DFT-HSE06 run on tetragonal NiCo2B in I-4, #82, (110) surface plane, 11.8 Å film finished: highest spin moment of any atom = 2.103 μB
DFT-r2SCAN run on monoclinic AlZn5Sr6 in P2/m, #10, gallium substitutional on aluminum, 1 in 4 finished: unit-cell parameter a = 5.483 Å, cell parameter along the b axis = 7.856 Å, cell parameter along the c axis = 8.668 Å, average distance from the dopant site to its 14 nearest neighbors = 3.586 Å, ΔV/V (per-atom volumes) = -0.297 %
MS1 run on monoclinic ordered Sc0.5In0.5N in Pm, #6, gallium substitutional on indium (site 1 of 3), 1 in 6 (remark: doubtful: it includes the strain energy of another functional's geometry) finished: substitutional energy = -0.27 eV
HSEsol run on rhombohedral Ni3C, silicon substitutional on carbon, 1 in 8 finished: average DOS within approximately ±0.4 eV of the Fermi level = 0.326 states/eV per atom
LDA (VWN) run on monoclinic CdGeBr4 in C2/m, #12, atomically thin sheet, 2 layers finished: computed energy band gap = 2.34 eV
DFT-HSE06 run on rhombohedral Sn4SO7 in R3, #146 finished: computed energy band gap = 1.39 eV
DFT-HSE06 run on orthorhombic Ag2CaGeF8 in Cmmm, #65 finished: computed energy band gap = 3.81 eV
DFT-PBEsol run on orthorhombic MoCr3V10Ti2 in Pmmm, #47 finished: polycrystalline longitudinal sound velocity = 6.098 km/s, isotropic aggregate VS = 2.405 km/s, θD from the mean sound velocity = 344.6 K
DFT-r2SCAN run on Ga2Pd2LaBa, (11-20) thin film, about 9 Å thick finished: workfunction = 2.87 eV
DFT-HSE06 run on monoclinic Ti6CN3 in P2_1/m, #11, (100) surface plane, 8.0 Å film finished: workfunction = 3.19 eV
DFT-r2SCAN run on tetragonal Sn3RuSr in I4mm, #107, (100) surface plane, 4.8 Å film finished: mean nearest-neighbour distance = 2.752 Å, film thickness (nucleus to nucleus) = 3.430 Å, minimum nearest-neighbour distance = 2.568 Å
DFT-HSE06 run on FrAgF5 in C2/m, (100) surface, 4.4 Å film finished: workfunction = 8.80 eV
DFT-HSE06 run on tetragonal ordered Cd0.8Zn0.2Se in I-4, #82 finished: ρ = 5.452 g/cm3, mean nearest-neighbour distance = 2.566 Å, unit-cell parameter a = 9.566 Å, cell parameter along the c axis = 6.057 Å, mean Se–neighbor distance (4 nearest neighbors) = 2.623 Å
AM05 run on rhombohedral Co5Ru2 in R-3m, #166, (10-11) surface plane, 11.0 Å film finished: workfunction = 4.30 eV
DFT-PBEsol run on B2 AlIr in Pm-3m, #221, bismuth substitutional on aluminum, 1 in 16 finished: substitutional energy = 5.93 eV
vdW-DF3-opt1 run on chalcopyrite CuBS2, tellurium substitutional on boron, 1 in 8 finished: computed largest spacing between adjacent energy levels near the Fermi level = 0.548 eV, computed HOMO-LUMO gap = 0.000 eV; vs experimental value: undoped CuBS2 (I-42d): band gap 3.61 eV (powder, UV-Vis diffuse reflectance)
PET-OMat-S (machine-learned potential) run on BeAg2SnS4 in I-4 finished: arithmetic mean of the Voigt and Reuss shear moduli = 20.93 GPa, E_VRH = 56.24 GPa, elastic tensor component C11 = 82.27 GPa, elastic tensor component C12 = 52.97 GPa, elastic tensor component C13 = 49.76 GPa, elastic tensor component C33 = 72.33 GPa
DFT-r2SCAN run on Ra2ZnTeO6 in Fm-3m, Cu substituting for Zn, 1 in 4 finished: unit-cell parameter a = 8.277 Å, average distance from the dopant site to its 6 nearest neighbors = 2.190 Å, ΔV/V (per-atom volumes) = 0.017 %
vdW-DF2 run on monoclinic La4Mg4N4S3O in Cm, #8 (remark: doubtful) finished: harmonic average of the effective mass of holes over crystal directions = 1.531 m0
HSE12s run on orthorhombic NiHfGe in Pnma, #62 finished: computed energy band gap = 0.00 eV
r2SCAN+rVV10 run on thortveitite-type Sc2Ge2O7 in C2/m, #12, vanadium substitutional on germanium, 1 in 6 finished: computed HOMO-LUMO gap = 0.741 eV
DFT-HSE06 run on monoclinic Sn4CuAu2 in C2/m, #12, (001) surface plane, 17.6 Å film finished: workfunction = 4.37 eV
r2SCAN+D3(BJ) run on tetragonal Pd2PtHf in I4/mmm, #139, (100) surface plane, 4.0 Å film finished: γ_surf = 2.45 J m⁻²
DFT-r2SCAN run on ilmenite SnCdO3, calcium substitutional on cadmium, 1 in 8 finished: unit-cell parameter a = 5.477 Å, cell parameter along the c axis = 15.07 Å, average distance from the dopant site to its 6 nearest neighbors = 2.353 Å, ΔV/V (per-atom volumes) = 0.387 %